Calculated properties

Within HSE06, the (1 0 0) Pu₂Pd₂In surface [P4/mbm] (3.7 Å film) (remark: not the ground state) is found to have a magnetization M of 2.2 Bohr magnetons per atom.
Nb₈Mn₅Fe₃ [Pm3̄m] was studied in HISS, where its magnetization M equals 0.2 Bohr magnetons per atom.
Within r2SCAN+rVV10, the (1 0 0) TiV₆Mn₂ surface [C2/m] (4.4 Å film) (remark: doubtful) is found to have a magnetization M of 1.5 Bohr magnetons per atom.
Cr₄CoIr₃C₂ [Cm] was studied in PBEsol, where its magnetization M equals 0.0 Bohr magnetons per atom.
Within LDA, the (0 1 0) orthorhombic MnNiGe surface (7.3 Å film) is found to have a magnetization M of 1.3 Bohr magnetons per atom.
Within HSE06, the (110) surface of VO2 [Cmcm] (4.7 Å film) is found to have a magnetization M of 0.3 Bohr magnetons per atom.
Within HSE06, the (010) surface of V2Se3 [P-1] (13.2 Å film) (remark: not the ground state) is found to have a magnetization M of 0.8 Bohr magnetons per atom.
CoPtNiAl [R3m] was studied in PBEsol, where its magnetization M equals 0.4 Bohr magnetons per atom.
Within r2SCAN, the (110) surface of MnPd4Cu4 [I4/mmm] (11.1 Å film) is found to have a magnetization M of 0.5 Bohr magnetons per atom.
the (112̄0) Fe₃Ni₅ surface [R3m] (4.9 Å film) was studied in r2SCAN, where its magnetization M equals 1.6 Bohr magnetons per atom.
Within rMS-RPBEl, an atomically thin sheet of Li₂IrCl₆ [R3̄] (1 layer) is found to have a magnetization M of 0.1 Bohr magnetons per atom.
the (1 0 0) YFePdSi₂ surface [I4̄m2] (9.9 Å film) was studied in r2SCAN (remark: doubtful), where its magnetization M equals 0.1 Bohr magnetons per atom.
The (11-20) surface of SrCoNi2 [R-3m] (4.0 Å film) was studied in r2SCAN, where its magnetization M equals 0.8 Bohr magnetons per atom.
Hf₂CrRh [P4/mmm] was studied in PBEsol, where its magnetization M equals 0.2 Bohr magnetons per atom.
Within LDA, the (0 1 0) Mn₃Ga₂Al surface [Cmmm] (11.4 Å film) is found to have a magnetization M of 1.4 Bohr magnetons per atom.
the (0001) Fe₃Co₄Ge₂ surface [P3̄m1] (22.1 Å film) was studied in r2SCAN, where its magnetization M equals 1.6 Bohr magnetons per atom.
Ba₂ScTiO₆ [Fm3̄m] was studied in LDA, where its magnetization M equals 0.0 Bohr magnetons per atom.
Within LDA, Heusler Zr₂TiAl is found to have a magnetization M of 0.3 Bohr magnetons per atom.
Within LDA, Ni₇Zn₃ [C2/m] is found to have a magnetization M of 0.2 Bohr magnetons per atom.
Within HISS, the (10-10) surface of Ni5Al [P-62m] (11.2 Å film) is found to have a magnetization M of 0.6 Bohr magnetons per atom.
Within r2SCAN, L12 FePd₃ is found to have a magnetization M of 1.1 Bohr magnetons per atom. Measurements on FePd3 (Pm-3m) find a saturation moment per atom of 1.09 μB (experimental moment per formula unit).
Within LDA, U₂AsN₂ [P3̄m1] is found to have a magnetization M of 0.2 Bohr magnetons per atom.
Within HSE06, the (112̄0) MnFe₂Co surface [P6̄m2] (4.9 Å film) is found to have a magnetization M of 3.0 Bohr magnetons per atom.
The (110) surface of K2NiO2 [I4/mmm] (11.1 Å film) was studied in r2SCAN, where its magnetization M equals 0.4 Bohr magnetons per atom.